DFT results

Ge3SnSi2N8 (space group #1) / DFT-PBE / mean atomic volume 12 Å3/atom
CdZnSeTe (space group P3m1), (11-20) surface, 4.3 Å film / DFT-PBEsol / surface energy σ 0.2 J/m^2
Fe2PtNi (space group Pmmm), (110) surface, 8.5 Å film / DFT-PBE / net magnetization 1.7 μB per atom
wurtzite CdS (space group P63mc), Br substituting for S, 1 in 24 / DFT (LDA) (remark: doubtful: it includes the strain energy of another functional's geometry) / substitution energy E_sub 0.5 eV
PbSnSeTe (space group #160) / DFT-PBEsol / unit-cell parameter a 4.380 angstrom / length of lattice vector c 21.45 angstrom
SnSTe (space group #156), free-standing 2D crystal, 4L / r²SCAN+D3(BJ) / electronic density of states near the Fermi level (within about 0.2 eV) 0.262 states/eV per atom
Cu3Au-type MnNi3(111) surface, 8.2 Å slab / DFT-PBE / surface energy σ 2.0 J/m^2
InGaS2 (space group #160), free-standing 2D crystal, 1-layer / PBE+D3(BJ) / directional harmonic mean hole mass ⟨1/m_h*⟩⁻¹ 3.889 m0
B2 CsBr(110) surface, 15.0 Å slab / HSE06@PBE / computed band gap 5.1 eV; vs experiment: bulk CsBr (Pm-3m): band gap = 7.3 eV
In3PAsSb, (100) slab, t_film ≈ 9 Å, surface ∥ parent {100}_tet, Bi replacing the outermost As / DFT-PBE / E_vac − E_CBM 4.0 eV
L12 LaPd3(111) surface (space group #221), 7.3 Å slab / DFT (r2SCAN) / surface energy σ 1.2 J/m^2
Pb2SSe (space group R-3m) / DFT-PBEsol / unit-cell parameter a 4.246 angstrom / length of lattice vector c 20.78 angstrom
WMoGeSi3 (space group #99), W_Ge[0] defect, pure-element reservoirs, 24-atom supercell / PET-OMat-S (machine-learned potential) / E_form 1.8 eV
Pb4SnSe3Te2 (space group R3m), (11-20) surface, 8.9 Å film / MACE-MPA-0 (machine-learned potential) / surface energy σ 0.2 J/m^2
PdSe (space group #194) / r²SCAN+rVV10 / electronic density of states near the Fermi level (within about 0.4 eV) 0.531 states/eV per atom
MgZn5O6 (space group #146), In_Zn defect (site 2 of 3), 1 of 10 replaced / revPBE / computed largest gap near E_F 0.821 eV / computed electronic gap between occupied and empty levels 0.000 eV
HfTi2N3(001) surface (space group #71), 4.6 Å slab / DFT-PBE / electronic density of states near the Fermi level (within about 0.2 eV) 0.499 states/eV per atom
WMo2, (010) slab, roughly 9 Å in thickness, a {110} face of the cubic parent, outermost molybdenum substituted with tantalum / vdW-DF / electronic density of states near the Fermi level (within about 0.2 eV) 0.721 states/eV per atom
GeSiO4(001) surface (space group #5), 6.3 Å slab / PBE+D3(BJ) (remark: doubtful: it includes the strain energy of another functional's geometry) / surface energy σ 1.3 J/m^2
BeGePAs(11-20) surface (space group #160), 3.8 Å slab / DFT-PBE / computed band gap 1.2 eV
KGeI3 (space group #160) / DFT (r2SCAN) / unit-cell parameter a 8.284 angstrom / length of lattice vector c 11.26 angstrom / ρ 3.667 g cm⁻³ / ⟨d_NN⟩ 2.933 angstrom / mean separation ⟨d⟩ between potassium and its 12 closest neighbors 4.298 angstrom
rutile-type ZrO2(100) surface, 7.4 Å slab / DFT-PBE / surface energy σ 1.1 J/m^2; vs experiment: ZrO2 (amorphous): mean surface energy = 0.7 J/m² (surface enthalpy, derived from experimental data)
α-Al2O3, O_i[0] defect, 40-atom host supercell, O-rich regime / DFT-PBEsol / E_form 3.6 eV
InAlSb2(11-20) surface (space group #160), 9.0 Å slab / DFT-PBEsol / E_vac − E_CBM 4.0 eV